DFT results

Calculations on CrGa [Pm-3m, no. 221] with r2SCAN-L yield a computed band gap Eg of 0.0 eV.

With PET-OMat-S (machine-learned potential), we obtain for In6Al2Sb3As5 [R3m, no. 160] an incompressibility of 46 GPa.

Calculations on cubic ZnTe (applied [110]–[001] shear of +3.38%) with PBEsol+D3(BJ) yield a direction-averaged hole mass mh (harmonic mean) of 0.204 m₀, a ΔE vs. the undeformed cell of 3.227 meV/atom and a shearing stress of 1.142 GPa. When unstrained ZnTe (F-43m) is measured, the hole mass is 0.65 m_e (298 K).

Calculations on MgLaNi2Ga2 [P-3m1, no. 164] with MACE-MPA-0 (machine-learned potential) yield a ΔEf of -0.5 eV per atom.

Calculations on PtAu5 [P-62m, no. 189] (-2% [1-100] uniaxial strain) with r²SCAN yield a cell volume per atom of 17 Å³/atom.

With r²SCAN, we obtain for Ca2CuF8 [C2/m, no. 12] a cell volume per atom of 13 Å³/atom.

Calculations on h-BN [P63/mmc, no. 194] (under biaxial strain of -4.5% in the (0001) plane, other dimensions fixed) with rev-vdW-DF2 (remark: doubtful) yield a direction-averaged hole mass mh (harmonic mean) of 0.948 m₀.

With r²SCAN, we obtain for Ag6AsPO8 [R3, no. 146] a cell volume per atom of 14 Å³/atom.

Calculations on Hf6SnBi2 [P-62m, no. 189] with LDA yield a computed band gap Eg of 0.0 eV.

Calculations on Ca8Mg5Zn [Cmmm] (at 1 GPa) with r²SCAN yield an a-axis length of 5.316 Å, a cell parameter along the b axis of 30.79 Å, a c-axis length of 5.316 Å, a mass density of 1.937 g/cm³, an average nearest-neighbor distance of 3.250 Å and a shortest Zn–neighbor distance in the first coordination shell of 3.255 Å.

Calculations on Fe3Co2Ni5 [P3m1, no. 156] with EAM (force field) yield a minimum optical phonon frequency ω_min at the Γ point (imaginary modes negative) of 35.37 cm⁻¹.

Calculations on 2H-CuAlO2 [P63/mmc] (+0.5% biaxial strain in the (10-10) plane) with rigid-ion Morse (force field) yield a ΔE vs. the undeformed cell of 0.813 meV/atom and an average in-plane normal stress (+ tensile, − compressive) of 2.621 GPa.

With optPBE-vdW, we obtain for SnS [Pm-3m] a cell volume per atom of 23 Å³/atom. In the lab, SnS (Pnma) shows a volume of 24.19 Å³/atom (diffraction).

With PBEsol, we obtain for K2AlF6 [P-3m1, no. 164] a computed band gap Eg of 0.0 eV.

Calculations on CdAt2 [R-3m, no. 166] with LDA yield a ΔEf of -0.6 eV per atom.

With GAM, we obtain for Ta4RuCo7 [P2/m, no. 10] a computed band gap Eg of 0.0 eV.

Calculations on In2HfSiO7 [Cm, no. 8] with PBEsol yield a cell volume per atom of 13 Å³/atom.

With WC, we obtain for FeAs [I41md, no. 109] an average DOS within approximately ±0.2 eV of the Fermi level of 0.919 states/eV per atom, an average band velocity magnitude at EF of 2.392 10⁵ m/s, a near-EF spin polarization of -41.29 % and a max. atomic spin moment ms of 2.076 Bohr magnetons. When FeAs (MnP type, Pnma) is measured, the ordered moment is 0.5 μB (for Fe, double helix magnetic order).

Calculations on NiPt2Cu3 [Pmmm, no. 47] with PBEsol yield an average DOS within approximately ±0.2 eV of the Fermi level of 0.836 states/eV per atom, a near-EF spin polarization of -33.70 %, a G_Hill of 72.58 GPa, a VRH-averaged elastic modulus E of 195.6 GPa, a max. atomic spin moment ms of 0.639 Bohr magnetons and a VRH Poisson's ratio of 0.347.

Calculations on TaSn2S6 [R-3, no. 148] (applied [11-20]–[0001] shear of +2.25%) with r2SCAN+rVV10 yield an average nearest-neighbor distance of 2.497 Å, a shortest Ta–neighbor distance in the first coordination shell of 2.469 Å and a maximum distance from Ta to its first-shell neighbors of 2.471 Å.

Calculations on SrMg5P4 [P-3m1, no. 164] with HSE06 yield a computed band gap Eg of 1.9 eV.

With SevenNet-l3i5 (machine-learned potential), we obtain for MgNb2O6 [P-31m, no. 162] a minimum optical phonon frequency ω_min at the Γ point (imaginary modes negative) of -105.7 cm⁻¹.

With r2SCAN+D3(BJ), we obtain for Ga5Al3Se7S [P3m1] (at 0.5 GPa) a cell volume per atom of 24 Å³/atom.

With PBEsol, we obtain for Ge5Si2 [R3m, no. 160] (at p = 4.5 GPa) (remark: doubtful: the gap is so narrow that the bands may be inverted) a direction-averaged hole mass mh (harmonic mean) of 0.109 m₀.